{"formula": "ordered ZrIn₀.₅Al₀.₅", "sg": "P4/mmm, #123", "xc": "HISS", "elastic Debye temperature [K]": 376.6}
{"formula": "Sb2O3", "sg": "P31c", "expt.": "Sb2O3 (Pccn): highest zone-centre phonon 683 cm⁻¹ (by Raman scattering)", "xc": "DFT (PBEsol)", "remark": "without LO-TO splitting", "highest zone-center phonon frequency [cm-1]": 587}
{"formula": "nine-layer rhombohedral BaRuO₃", "case": "-3.6% [11-20] uniaxial strain", "xc": "DFT (PBEsol)", "remark": "doubtful: the average over energy may be far from the value at the Fermi level itself, and can even change the other way", "density of states within about 0.4 eV of the Fermi level [states/eV per atom]": 0.577}
{"formula": "CdSc₃N", "sg": "Pm-3m, #221", "xc": "HSE06 hybrid DFT", "lowest optical phonon at the zone centre (negative if imaginary) [cm⁻¹]": 144.0}
{"formula": "Si4C3Ge", "sg": "I-42m", "case": "+0.5% uniaxial strain along [110]", "xc": "PET-OMat-S (machine-learned potential)", "volume [Å³/atom]": 12.8}
{"formula": "Mn₂InSbO₆", "sg": "R3, #146", "xc": "TASK", "remark": "not the ground state", "net magnetic moment [μB/atom]": 1.00}
{"formula": "AuCu₂PS₄", "sg": "I-42m, #121", "xc": "DFT (PBEsol)", "volume [Å³/atom]": 17.8}
{"formula": "BaSn₂O₃", "sg": "C2/c, #15", "xc": "r2SCAN meta-GGA", "volume [Å³/atom]": 20.9}
{"formula": "MgAu2Se4", "sg": "I41/a", "xc": "DFT (PBEsol)", "bulk modulus [GPa]": 62}
{"formula": "Pt₃Au₂Cu", "sg": "P-3m1, #164", "case": "-0.5% [1-100] uniaxial strain", "xc": "EAM (force field)", "remark": "without LO-TO splitting", "highest zone-center phonon frequency [cm-1]": 229}
{"formula": "KB₂BiO₆", "sg": "R-3, #148", "case": "in the KB₂SbO₆ lattice", "xc": "DD-r2SCANH", "calculated smallest direct gap [eV]": 5.509}
{"formula": "wurtzite CdTe", "sg": "P63mc", "case": "+3% biaxial strain in the (11-20) plane", "xc": "Stillinger-Weber (force field)", "lowest optical phonon at the zone centre (negative if imaginary) [cm⁻¹]": 46.49}
{"formula": "Ta₂Cr₃Mn", "sg": "R-3m, #166", "xc": "AM05", "density of states within about 0.2 eV of the Fermi level [states/eV per atom]": 1.381}
{"formula": "CdZn2STe2", "sg": "I-4m2", "case": "-1.5% uniaxial strain along [001]", "xc": "r2SCAN meta-GGA", "lowest optical phonon at the zone centre (negative if imaginary) [cm⁻¹]": 39.29}
{"formula": "β-Zn₂P₂O₇", "xc": "PET-OMat-S (machine-learned potential)", "remark": "without LO-TO splitting", "highest zone-center phonon frequency [cm-1]": 1067}
{"formula": "HfMnAu₄", "sg": "P4/mmm, #123", "case": "external pressure of 16 GPa", "xc": "MS-B86bl", "net magnetic moment [μB/atom]": 0.68}